- rhombohedral ruthenium niobium carbide Ru$_{4}$Nb$_{3}$C$_{6}$ (space group R-3m, #166): PET-OMAD-S (machine-learned potential) atomic volume 11.3 Å³/atom
- Ag2WBr6 (space group R-3, #148), biaxially strained by +1.5% in the (0001) plane: rev-vdW-DF2 atomic volume 27.5 Å³/atom
- tetragonal Ba$_{3}$LaZn$_{4}$ intermetallic (space group P4/mmm, #123): OFR2 (remark: doubtful: it includes the strain energy of another functional's geometry) ΔE$_{f}$ -0.18 eV atom⁻¹
- hexagonal V$_{3}$Al intermetallic (space group P6$_{3}$/mmc, #194): DFT-r2SCAN density of states N(E) averaged over approximately E$_{F}$ ± 0.2 eV 1.331 states/eV per atom
- layered hexagonal MgMoN$_{2}$, +1.5% shear strain between [11-20] and [0001]: DFT-PBEsol theoretical lowest direct bandgap 1.635 eV
- Föppl-structure LiO, started as P63/mmc: DFT (LDA) theoretical lowest direct bandgap 2.313 eV [observed: optical gap 3.0 eV (powder, 295 K, UV/Vis diffuse reflectance)]
- cubic UAu$_{4}$Al intermetallic (space group F-43m, #216): PBEsol+SOC theoretical E$_{gap}$ 0.00 eV
- tetragonal zirconium niobium carbide Zr$_{4}$NbC$_{4}$ (space group I4/m, #87): DFT-r2SCAN bulk modulus B$_{0}$ 197 GPa
- orthorhombic sodium sulfide NaS (space group Cmce, #64): GLLB-SC directionally averaged hole effective mass (harmonic mean) 1.779 m₀
- trigonal chromium vanadium zirconium nitride CrVZrN$_{3}$ (space group P3m1, #156), +0.75% biaxial strain in the (0001) plane: DFT-r2SCAN (remark: doubtful) orbital part of the moment on the most strongly magnetic element -0.021 μ_B, total energy per atom referenced to zero strain 1.871 meV per atom, average of the two in-plane principal stresses (tension taken as positive) 3.632 GPa
- monoclinic La4 O1 P1 Te2 (space group P2/m, #10): DFT-r2SCAN ΔE$_{f}$ -2.05 eV atom⁻¹
- wurtzite AlN, +1.5% shear strain between [1-100] and [11-20]: DFT-r2SCAN theoretical lowest direct bandgap 4.878 eV [observed: unstrained AlN (wurtzite, P63mc): band gap 6.2 eV (300 K, direct)]